First-principles data

Calculations on Sr3Zn2Sn4 (C2/m) with HSE (remark: doubtful: it includes the strain energy of another functional's geometry) yield an E_f of -0.54 eV/atom. With GGA-PBEsol, we obtain for substitutional Cd on the Ag site (Cd_Ag) (next to 9 Ag and 5 Sc) in Ag₃Sc₂ (I4/mmm) (1 in 15) a near-Fermi-level density of states (DOS, window half-width ≈ 0.4 eV) of 0.703 states/eV per atom. With HISS, we obtain for a film with its surfaces parallel to the (010) planes of CoPtGe (about 9 Å thick (on the ordered crystal's own axes), with Ni for the outermost Co) a near-Fermi-level density of states (DOS, window half-width ≈ 0.2 eV) of 0.283 states/eV per atom, a spin polarisation of the electronic states near the Fermi level of 7.64 % and a maximum spin magnetic moment on a single atom of 1.806 Bohr magnetons. Calculations on neutral N in an interstitial position (Nᵢ) in SnAg₃ (P6₃/mmc) (24-atom cell, Sn-rich) with HSE (remark: doubtful: it includes the strain energy of another functional's geometry) yield an E_form of 3.45 eV. With PET-OMat-S (machine-learned potential), we obtain for Pt₄Ni₅ (I4/mmm) an elastic stiffness coefficient c44 of 107.0 GPa, a maximum zone-centre vibrational frequency of the computational cell of 246.0 cm⁻¹, a Poisson's ratio (Voigt–Reuss–Hill average) of 0.331, a polycrystalline longitudinal sound velocity of 4.599 km/s, a speed of sound (shear waves, polycrystal) of 2.311 km/s and an elastic-constant Debye temperature T_D of 327.6 K. With mBEEF, we obtain for substitutional S on the O site (S_O) in K₂H₂MnOF₅ (P2₁/m) (1 in 4) (remark: not the ground state; doubtful: it includes the strain energy of another functional's geometry) a substitution energy E_sub of 3.08 eV. With HSE, we obtain for a (100)-oriented surface of lanthanum oxide bromide (LaOBr) (P4/nmm) (12.3 Å film) a computed direct band gap of 4.997 eV. Experiment gives bulk LaOBr (P4/nmm) a band gap of 5.35 eV (powder, diffuse reflectance). Calculations on a sheet of MnS2 (P-3m1) (3 layers) with HSE yield a magnetization M of 1.00 μB/atom. With GGA-PBEsol, we obtain for NiRhMg₄ (P4/mmm) (remark: doubtful) a near-Fermi-level density of states (DOS, window half-width ≈ 0.2 eV) of 0.389 states/eV per atom. With r2SCAN+SOC, we obtain for neutral antisite Bi on the Pd sublattice (Bi_Pd) in BiPd₄Pt₄ (I4/mmm) (27-atom cell) a near-Fermi-level density of states (DOS, window half-width ≈ 0.4 eV) of 0.754 states/eV per atom. With vdW-DF2, we obtain for substitutional Re on the Os site (Re_Os) in OsY₄Br₄ (C2/c) (1 in 4) (remark: doubtful: it includes the strain energy of another functional's geometry) a substitution energy E_sub of 0.73 eV. With r²SCAN, we obtain for a (001) film of PtCu2 (about 11 Å thick, with Ag for the outermost Cu) a work function φ of 4.98 eV. With HSE, we obtain for substitutional Ag on the Au site (Ag_Au) in Au₂YMg₂ (I4/mmm) (1 in 10) a substitution energy E_sub of 1.06 eV. With r²SCAN, we obtain for In3GeO6 (Cmc21) a near-Fermi-level density of states (DOS, window half-width ≈ 0.4 eV) of 0.107 states/eV per atom. With HSE, we obtain for the (100) surface of La2Ru2Ga2C (C2/m) (12.9 Å film) a near-Fermi-level density of states (DOS, window half-width ≈ 0.2 eV) of 0.443 states/eV per atom. Calculations on the (110) CoSnGe surface (F4̄3m) (6.2 Å film) with GGA-PBEsol (remark: doubtful: the k-mesh, or the interpolation on it, may be too coarse) yield a near-Fermi-level density of states (DOS, window half-width ≈ 0.2 eV) of 0.754 states/eV per atom. With r²SCAN, we obtain for Ti3Nb2Al2C3 (R3m) a near-Fermi-level density of states (DOS, window half-width ≈ 0.4 eV) of 0.331 states/eV per atom. With r²SCAN, we obtain for the neutral I self-interstitial (Iᵢ) in CuSrO₆I (P312) (27-atom cell, from the pure elements) (remark: doubtful: two programs disagree under PBEsol) an E_form of 2.77 eV. Calculations on Ti₂Hf₃S₄Se₆ (Cm) with HSE06+D3(BJ) (remark: doubtful: it includes the strain energy of another functional's geometry) yield an E_f of -1.54 eV/atom. Calculations on the (001) surface of RbAgS3 (C2/c) (7.0 Å film) with HSE yield a surface formation energy of 0.07 J m-2. With GGA-PBEsol, we obtain for the (11-20) surface of NiAg2Cu4 (R3m) (4.0 Å film) (remark: doubtful) a near-Fermi-level density of states (DOS, window half-width ≈ 0.2 eV) of 0.512 states/eV per atom and a spin polarisation of the electronic states near the Fermi level of -36.78 %. With r²SCAN, we obtain for the (001) NiHf₂C surface (Cmcm) (6.7 Å film) a work function φ of 3.51 eV. Calculations on Zn5HgSe4Te2 (P31m) with r²SCAN yield an E_f of -0.64 eV/atom. With GGA-PBEsol, we obtain for the (100) Al₃Ru₄Mo surface (I4/mmm) (8.5 Å film) a surface formation energy of 2.67 J m-2. With GGA-PBEsol, we obtain for Zn₃CdS₃Te (Cm) an E_f of -0.59 eV/atom. Calculations on a 2D slab of WSSe (Pm) (2 layers) with r2SCAN+D3(BJ) yield a m_e* of 0.41 m_e. Calculations on substitutional Cd on the Au site (Cd_Au) (11-fold site) in Sn₂Zn₃Au₂ (P6₃/mmc) (1 in 12) with vdW-DF3-opt2 (remark: doubtful: it includes the strain energy of another functional's geometry) yield a substitution energy E_sub of 1.02 eV. Calculations on the neutral Sc self-interstitial (Scᵢ) in Ga₉Hf₂Sc (P4/mmm) (48-atom cell) with r²SCAN yield a near-Fermi-level density of states (DOS, window half-width ≈ 0.4 eV) of 0.340 states/eV per atom. Calculations on WMoZr₂Si₂ (C2/m) with r²SCAN yield a crystal density of 8.320 g/cm³, a ⟨d_NN⟩ of 2.689 Å, an average distance between Mo and its 8 nearest neighbours of 2.688 Å and an average distance between W and its 8 nearest neighbours of 2.667 Å. With HSE, we obtain for the (111) surface of Ni6BSn2 (Fm-3m) (8.7 Å film) a near-Fermi-level density of states (DOS, window half-width ≈ 0.2 eV) of 0.410 states/eV per atom. With GGA-PBEsol, we obtain for substitutional Zn on the Fe site (Zn_Fe) in FeMnSi₂ (P4/mmm) (1 in 8) a substitution energy E_sub of 2.43 eV. Calculations on CoSc₄Sb (C2/c) with r²SCAN yield an E_f of -0.53 eV/atom.